Calculated properties

r2SCAN gives In2Ga3P3Bi2 in R3m a theoretical energy gap of 0.00 eV.
HSE06 predicts that HfS2 in C2/m, no. 12 has a theoretical energy gap of 1.67 eV. In experiments on HfS2 (P-3m1), the band gap is 1.9 eV.
LDA (VWN) predicts that NaGaAs in C2/m has a theoretical energy gap of 0.00 eV.
HISS gives MoAs in P63/mmc, no. 194 a theoretical energy gap of 0.00 eV.
HSE06 predicts that InScYN3 in P3m1, no. 156 has a theoretical energy gap of 2.20 eV.
HSE06 predicts that TaTi3 in Cmcm, no. 63 (lattice parameters set to Ti3V values) has a theoretical energy gap of 0.00 eV. In experiments on unstrained TaTi3 (phase not stated), the band gap is 0 eV (a metal, no gap).
AM05 gives Cs2InCl5 in I4mm a theoretical energy gap of 3.64 eV.
HSE06 gives B2PN in R3m, no. 160 a theoretical energy gap of 1.17 eV.
LDA gives Ga6P5As in Pmm2 a theoretical energy gap of 1.25 eV.
HSE12 gives Ru3NbTaZr in P4mm, no. 99 a theoretical energy gap of 0.00 eV.
DD-RSH-CAM gives Mg4SiGeO8 in P3m1 a theoretical energy gap of 8.35 eV.
LDA predicts that 4H-SnS2 (+2.25% shear deformation between [1-100] and [0001]) has a theoretical energy gap of 1.04 eV. Measurements on unstrained SnS2 (4-layer polytype, P63mc) find a band gap of 2.22 eV (optical absorption).
HISS predicts that Zr4AgGa in I422 has a theoretical energy gap of 0.00 eV.
HSE06 predicts that MgSiAs2 in Pna21 has a theoretical energy gap of 2.08 eV. In the lab, MgSiAs2 (I-42d) shows a band gap of 1.83 eV.
HISS predicts that Sc2GaAl2N5 in I-4m2 (on the lattice of In2GaAl2N5) has a theoretical energy gap of 4.23 eV.
r2SCAN gives Ru4V3Sc in P4/mmm, no. 123 a theoretical energy gap of 0.00 eV.
r2SCAN gives AlB3P2As2 in P3m1 (+2% biaxial strain in the (0001) plane) a theoretical energy gap of 0.00 eV.
DD-RSH-CAM predicts that Pb2Lu2O7 in Fd-3m, no. 227 has a theoretical energy gap of 3.06 eV.
vdW-DF2 predicts that AuRb3I2 in Immm, no. 71 has a theoretical energy gap of 3.28 eV.
HSE06 predicts that Al4GaN5 in Immm, no. 71 (uniaxial strain ε = -3% along [010]) has a theoretical energy gap of 4.64 eV.
HSE06 predicts that AlPt2Sc3 in Immm, no. 71 has a theoretical energy gap of 0.00 eV.
r2SCAN predicts that Pb6S3SeTe2 in C2/m, no. 12 has a theoretical energy gap of 0.79 eV.
DD-PBE0 gives Zn2MgS3 in Pmn21, no. 31 a theoretical energy gap of 3.93 eV.
MS1 predicts that Al5As4Sb in I-4m2, no. 119 (uniaxial strain ε = -0.5% along [001]) has a theoretical energy gap of 1.55 eV.